Relaxed structures from a DFT study of Zn on Bi's site in Bi2Te3 (R-3m)

They can include metastable forms and reference structures, such as a clean host or a free molecule. Learned potentials proposed many of the starting structures, and made any amorphous part.

A periodic cell (Bi19Te30Zn, charge -1), relaxed in DD-RSH-CAM:
50
Lattice="-10.9873 3.8061 0 -2.1975 6.3435 -10.4599 -2.1975 -8.8809 -10.4599" pbc="T T T"
Bi -13.182 -0.033 -18.881
Bi -8.756 -0.03 -18.946
Te -10.985 -1.311 -17.156
Te -6.616 -1.335 -17.162
Te -8.844 2.443 -17.185
Te -13.201 2.502 -17.202
Te -13.165 -2.507 -14.289
Te -8.759 -2.496 -14.284
Te -4.369 -2.495 -14.302
Te -6.571 1.294 -14.29
Te -8.788 5.11 -14.259
Te -10.988 1.292 -14.221
Te -13.133 5.09 -14.226
Bi -10.975 -3.803 -12.562
Bi -13.166 0.002 -12.581
Bi -6.581 3.825 -12.584
Bi -13.207 7.619 -12.563
Bi -6.57 -3.791 -12.531
Bi -8.734 -0.023 -12.496
Bi -4.388 -0.01 -12.53
Bi -11.039 3.769 -12.443
Te -8.785 -5.082 -10.499
Te -4.416 -5.03 -10.481
Te -10.991 -1.282 -10.504
Te -6.573 -1.281 -10.52
Te -2.209 -1.269 -10.493
Te -8.771 2.519 -10.453
Te -4.395 2.516 -10.489
Te -10.978 6.331 -10.47
Te -6.592 6.321 -10.488
Bi -2.221 -6.378 -8.467
Bi -8.748 -2.554 -8.485
Bi -11.022 1.244 -8.46
Bi -2.21 1.178 -8.463
Bi -6.598 1.185 -8.434
Bi -8.795 5.041 -8.415
Bi -4.39 5.019 -8.422
Zn -4.398 -2.62 -7.251
Te -2.171 -3.91 -6.685
Te -8.821 -0.071 -6.708
Te -4.405 -0.05 -6.653
Te -11.014 3.729 -6.693
Te -6.605 3.719 -6.692
Te -2.209 3.734 -6.702
Te -2.183 -1.212 -3.811
Te -8.77 2.565 -3.837
Te -4.35 2.582 -3.815
Bi -6.579 1.261 -2.11
Bi -2.189 1.39 -1.991
Te -10.983 3.791 -0.028

A periodic cell (Bi19Te30Zn, net moment 1 μB), relaxed in DD-RSH-CAM:
50
Lattice="-10.9873 3.8061 0 -2.1975 6.3435 -10.4599 -2.1975 -8.8809 -10.4599" pbc="T T T"
Bi -13.18 -0.039 -18.872
Bi -8.739 0.006 -18.877
Te -13.183 2.494 -17.15
Te -10.984 -1.296 -17.148
Te -6.593 -1.312 -17.116
Te -8.827 2.468 -17.128
Te -13.18 -2.509 -14.269
Te -8.765 -2.494 -14.261
Te -4.39 -2.475 -14.292
Te -11.03 1.321 -14.284
Te -6.592 1.346 -14.294
Te -13.174 5.143 -14.262
Bi -13.176 0.03 -12.555
Bi -10.99 -3.786 -12.53
Bi -6.578 -3.752 -12.5
Bi -8.767 0.01 -12.508
Bi -4.406 0.027 -12.544
Bi -11.06 3.799 -12.498
Bi -6.654 3.837 -12.537
Bi -13.192 7.644 -12.51
Te -6.636 -1.223 -10.55
Te -2.205 -8.868 -10.472
Te -8.778 -5.069 -10.472
Te -10.992 -1.257 -10.485
Te -4.408 2.547 -10.478
Te -13.182 2.571 -10.525
Te -8.809 2.558 -10.475
Te -10.978 6.353 -10.477
Te -6.595 6.361 -10.469
Te -4.396 -4.662 -10.179
Bi -2.235 1.18 -8.46
Bi -2.194 -6.337 -8.404
Bi -8.753 -2.561 -8.427
Bi -11.036 1.249 -8.427
Bi -6.598 1.193 -8.438
Bi -4.385 5.04 -8.397
Bi -8.778 5.056 -8.39
Zn -4.413 -2.878 -7.888
Te -4.422 -0.3 -6.903
Te -2.2 -3.862 -6.658
Te -8.818 -0.043 -6.686
Te -6.595 3.735 -6.664
Te -2.213 3.731 -6.686
Te -11.018 3.762 -6.683
Te -6.59 -1.204 -3.821
Te -2.206 -1.15 -3.771
Te -8.778 2.587 -3.816
Te -4.37 2.597 -3.816
Bi -6.594 1.288 -2.08
Bi -2.214 1.315 -2.067
